## triclinic Cu<sub>4</sub>Mo<sub>5</sub>O<sub>17</sub> in P-1
HSEsol results
mean atomic volume: 11.9 Å^3/atom
experiment: volume = 12.15 Å³/atom (diffraction)

## triclinic Li<sub>5</sub>Fe<sub>3</sub>Ti<sub>2</sub>O<sub>10</sub> in P-1
r2SCAN+U results
mean atomic volume: 9.3 Å^3/atom

## tetragonal MgCd<sub>4</sub>O<sub>5</sub> in I-4
r2SCAN results
mean atomic volume: 15.3 Å^3/atom

## Ag2HgSnSe3S in P1
r2SCAN+rVV10 results
mean atomic volume: 26.1 Å^3/atom

## rhombohedral CrNbI<sub>6</sub> in R3
r2SCAN results
mean atomic volume: 38.3 Å^3/atom

## cubic MgAuIn in F-43m
r2SCAN+rVV10 results
mean atomic volume: 22.1 Å^3/atom

## spinel CdSc<sub>2</sub>Se<sub>4</sub>
r2SCAN+rVV10 results
mean atomic volume: 25.3 Å^3/atom

## hexagonal Sc<sub>2</sub>MgO in P6<sub>3</sub>/mmc
r2SCAN results
mean atomic volume: 17.4 Å^3/atom

## Ga15AlMo8O48 in Fmm2
r2SCANh results
mean atomic volume: 10.2 Å^3/atom

## triclinic RhHf<sub>7</sub>Ti<sub>16</sub>O<sub>48</sub> in P1
r2SCAN results
mean atomic volume: 11.4 Å^3/atom

## rhombohedral Th<sub>2</sub>Co<sub>17</sub>
r2SCAN results
mean atomic volume: 12.9 Å^3/atom

## Ag8BiGa7Te8S8 in P1
HSEsol results
mean atomic volume: 25.5 Å^3/atom

## orthorhombic CaV<sub>4</sub>O<sub>6</sub> in Cmcm
r2SCAN results
mean atomic volume: 10.3 Å^3/atom

## tetragonal MgBeSe<sub>2</sub> in I-42d
r2SCAN results
mean atomic volume: 21.3 Å^3/atom

## Pt15Sc16RuO56 in R-3m
r2SCAN results
mean atomic volume: 10.9 Å^3/atom

## monoclinic Cs<sub>16</sub>CaHg<sub>7</sub>I<sub>8</sub>Br<sub>24</sub> in Cm
HSEsol results
mean atomic volume: 43.2 Å^3/atom

## trigonal Al<sub>2</sub>WO<sub>6</sub> in P-31m
r2SCAN results
mean atomic volume: 9.3 Å^3/atom

## rhombohedral Ba<sub>2</sub>PtAl in R3m
optB86b-vdW results
mean atomic volume: 36.6 Å^3/atom

## Ni5O6 in C2/m
r2SCAN+U+rVV10 results
mean atomic volume: 9.5 Å^3/atom

## tetragonal Hf<sub>5</sub>C<sub>4</sub>O in I4/m
r2SCAN results
mean atomic volume: 12.3 Å^3/atom

## HgZn2Se3 in Cc
r2SCAN+rVV10 results
mean atomic volume: 24.4 Å^3/atom

## monoclinic Ag<sub>2</sub>In<sub>2</sub>GeS<sub>6</sub> in Cc
r2SCAN results
mean atomic volume: 23.6 Å^3/atom

## Sn7MoO16 in P-1
r2SCAN results
mean atomic volume: 11.0 Å^3/atom

## tetragonal CaEu<sub>2</sub>Ga in P4/mmm
r2SCAN+rVV10 results
mean atomic volume: 33.6 Å^3/atom

## tetragonal MgMn<sub>5</sub>O<sub>8</sub> in I-4m2
r2SCAN+U results
mean atomic volume: 11.1 Å^3/atom

## double perovskite Ba<sub>2</sub>CdTeO<sub>6</sub>
r2SCAN+rVV10 results
mean atomic volume: 14.5 Å^3/atom

## Y2Ni2In in Cmmm
r2SCAN results
mean atomic volume: 20.3 Å^3/atom

## orthorhombic HfSn<sub>7</sub>O<sub>16</sub> in Immm
r2SCANh results
mean atomic volume: 12.0 Å^3/atom

## γ-La, spin-paired calculation
r2SCAN results
mean atomic volume: 38.3 Å^3/atom
experiment: La (Fm-3m): volume = 37.03 Å³/atom (diffraction)

## monoclinic Bi<sub>2</sub>P<sub>4</sub>O<sub>13</sub> in C2/c
HSE06 results
mean atomic volume: 14.2 Å^3/atom
experiment: volume = 13.81 Å³/atom (diffraction)

## tetragonal Ti<sub>3</sub>Si in P4<sub>2</sub>/n
r2SCAN results
mean atomic volume: 16.4 Å^3/atom

## orthorhombic MgZn<sub>2</sub>S<sub>3</sub> in Cmc2<sub>1</sub>
HSE06+D3 results
mean atomic volume: 20.1 Å^3/atom